{"compound": "CuPS3", "space_group": "P42/mnm", "system": "at 1 GPa", "method": "N12-SX", "theoretical E_gap [eV]": 2.37, "measured": "CuPS3 (P42/mnm) at ambient pressure: band gap 2.2 eV (298 K, UV-vis diffuse reflectance)"}
{"compound": "SnPt2S2Se4", "space_group": "P3m1", "system": "[1-100] axis strained uniaxially by +1.2%", "method": "TASK", "remark": "doubtful: so small a gap may close between the k-points", "theoretical E_gap [eV]": 0.04}
{"compound": "Ti2MoNi", "space_group": "Fm-3m", "method": "r2SCAN", "theoretical E_gap [eV]": 0.00}
{"compound": "Hg3Be2Se4Te", "space_group": "Imm2", "system": "lattice fixed to that of Cd3Be2Se4Te", "method": "HISS+SOC", "theoretical E_gap [eV]": 0.86}
{"compound": "Ba4Sr3MgGe4", "space_group": "Pm", "method": "evGW0@r²SCAN", "theoretical E_gap [eV]": 0.24}
{"compound": "CeZnPO", "space_group": "R-3m", "system": "-0.75% biaxial strain in the (10-10) plane", "method": "PBEsol+SOC", "theoretical E_gap [eV]": 0.00}
{"compound": "MgVCo4Ga2", "space_group": "P4/mmm", "method": "MS0", "remark": "doubtful", "theoretical E_gap [eV]": 0.00}
{"compound": "Ru2CoNiAl4", "space_group": "P4/mmm", "method": "HSE06", "theoretical E_gap [eV]": 0.00}
{"compound": "Mg3Cd3S4Se2", "space_group": "P3m1", "method": "r2SCAN", "theoretical E_gap [eV]": 1.87}
{"compound": "KNiRhCl6", "space_group": "P-31c", "method": "HSE06", "theoretical E_gap [eV]": 3.70}
{"compound": "ZrSn3Se8", "space_group": "P-3m1", "system": "+1.12% shear strain between [11-20] and [0001]", "method": "r²SCAN+D3(BJ)", "theoretical E_gap [eV]": 0.40}
{"compound": "Hf2NiCu3AlGa", "space_group": "P3m1", "system": "under biaxial strain of +0.75% in the (0001) plane", "method": "r2SCAN", "theoretical E_gap [eV]": 0.00}
{"compound": "Ba5P4", "space_group": "Cmce", "method": "PBEsol", "theoretical E_gap [eV]": 0.82}
{"compound": "SbGaO3", "space_group": "Cm", "method": "HSE06", "theoretical E_gap [eV]": 3.85}
{"compound": "ordered Hg0.2Zn0.8S0.6Se0.4", "space_group": "Imm2", "system": "under biaxial strain of -1.2% in the (100) plane", "method": "PBEsol", "theoretical E_gap [eV]": 0.96}
{"compound": "GaNbO4", "space_group": "C2/m", "system": "+0.75% uniaxial strain along [100]", "method": "r2SCAN", "theoretical E_gap [eV]": 4.04}
{"compound": "Pb4SnSe5", "space_group": "R-3m", "method": "GW (G₀W₀@r²SCAN)", "theoretical E_gap [eV]": 0.39}
{"compound": "Ba2SrPbTe4", "space_group": "P2/m", "system": "on the lattice of Ba2SrCaTe4", "method": "HSE06", "theoretical E_gap [eV]": 2.60}
{"compound": "Mg4Li3Ge", "space_group": "R-3m", "system": "lattice fixed to that of Mg4Ag3Ge", "method": "PBEsol", "theoretical E_gap [eV]": 0.00}
{"compound": "Zr3AlN", "space_group": "Cmcm", "system": "+2% uniaxial strain along [010]", "method": "r²SCAN+rVV10", "theoretical E_gap [eV]": 0.00}
{"compound": "C30H12O4", "space_group": "P-1", "method": "rVV10", "theoretical E_gap [eV]": 1.37, "measured": "C30H12O4 (P-1): optical gap 2.2 eV (film, UV-vis absorption onset)"}
{"compound": "SrTiV2O8", "space_group": "P-3m1", "system": "input structure in space group P-3", "method": "HSE06", "theoretical E_gap [eV]": 3.81}
{"compound": "HfTeSe4", "space_group": "P2/m", "method": "RS-DDH", "theoretical E_gap [eV]": 1.11}
{"compound": "ZrMo2SnTe8", "space_group": "P2/m", "system": "at p = 4 GPa", "method": "r²SCAN+rVV10", "theoretical E_gap [eV]": 0.00}
{"compound": "MgCd3Zn2S6", "space_group": "P3m1", "system": "under biaxial strain of -3% in the (11-20) plane", "method": "revM06", "theoretical E_gap [eV]": 3.98}
{"compound": "Rh2Pd3", "space_group": "R-3m", "system": "at p = 6 GPa", "method": "rSCAN", "theoretical E_gap [eV]": 0.00}
{"compound": "Ni5AlSe2", "space_group": "I4/mmm", "system": "under biaxial strain of +1.5% in the (001) plane", "method": "r²SCAN+rVV10", "theoretical E_gap [eV]": 0.00}
{"compound": "ordered ZrGe0.5Si0.5O4", "space_group": "I-4", "method": "PBEsol", "theoretical E_gap [eV]": 4.08}
{"compound": "LiBrI6", "space_group": "R-3m", "method": "DD-RSH-CAM", "theoretical E_gap [eV]": 2.15}
{"compound": "ordered MgSn0.5Si0.5N2", "space_group": "I-4", "system": "[001] axis strained uniaxially by +2%", "method": "PBEsol", "theoretical E_gap [eV]": 2.09}
{"compound": "BaPt2Sb2", "space_group": "I4/mmm", "method": "HSE06", "theoretical E_gap [eV]": 0.00, "measured": "BaPt2Sb2 (CaBe2Ge2 type, P4/nmm): band gap 0 eV (a metal, no gap)"}
{"compound": "C14H10N4O4", "space_group": "P-1", "system": "at p = 1 GPa", "method": "HSE06+D3", "theoretical E_gap [eV]": 4.21}